Simulation summary

| compound | space group | case | method | remark | result | lab value |
|---|---|---|---|---|---|---|
| Sc5Bi4Te | I4/m, no. 87 | O_i[0], 30-atom cell, chemical potentials of the pure elements | r2SCAN+D3(BJ) | - | formation energy E_f -2.94 eV | - |
| Bi4Te3S3 | Pmn21 | - | r2SCANh | - | calculated band gap 1.34 eV | Bi2Te1.5S1.5 (alloy, R-3m): band gap 0.2 eV (ARPES at 10-80 K) |
| Pd2AgSn | Fm-3m, no. 225 | Ni_Pd, 25% Ni-doped | r²SCAN | - | average distance from the dopant site to its 8 nearest neighbors 2.729 Å; relative change in volume per atom -3.169 % | - |
| Sr2Pt4Zn3In | P-4m2, no. 115 | In_Sr[0], 30-atom host supercell | r2SCAN+SOC | - | density of states within about 0.4 eV of the Fermi energy 0.337 states/eV per atom | - |
| CsRb4I5 | Immm, no. 71 | Te_I (site 1 of 3), 1 in every 15 substituted | r2SCAN+D3(BJ)-ATM | - | net magnetic moment of the simulation cell (spin only) 1 μB; largest local spin magnetic moment μ_spin 0.808 μB | - |
| Y3C2 | R-3m, no. 166 | (11-20)-oriented surface, film 5.4 angstroms in thickness | GGA-PBEsol | - | E_surf 1.60 J m-2 | - |
| orthorhombic CuGeO3 | Pmma, no. 51 | Cl_O (3-fold site), 1 in every 24 substituted | mBEEF | not the ground state; doubtful: it includes the strain energy of another functional's geometry | substitutional energy 2.00 eV | - |
| LiMgLa2Au4Zn4 | C2/m | - | SevenNet-l3i5 (machine-learned potential) | - | formation energy -0.56 eV/atom | - |
| Mg6AuBi2 | P-62m, no. 189 | V_Mg[0] (10-fold site), 27-atom cell, chemical potentials of the pure elements | PET-OMAD-S (machine-learned potential) | - | formation energy E_f 1.25 eV | - |
| YHfGe | P4/nmm, no. 129 | Ti_Hf, 1 in every 8 substituted | r2SCAN+SOC | - | density of states within about 0.4 eV of the Fermi energy 0.719 states/eV per atom | - |
| Ba3CaO4 | Pm-3m, no. 221 | - | LDA | - | polycrystalline longitudinal sound velocity 5.210 km s⁻¹; polycrystalline transverse sound velocity 2.885 km s⁻¹; elastic-constant Debye temperature T_D 358.9 K; directionally averaged hole effective mass (harmonic mean) 0.824 mₑ | - |
| Ba2Zn3Ga4Sn | P-4m2 | neutral Ga vacancy (site 2 of 3), 30-atom cell, from the pure elements | HSE06 | doubtful: it includes the strain energy of another functional's geometry | formation energy E_f 0.93 eV | - |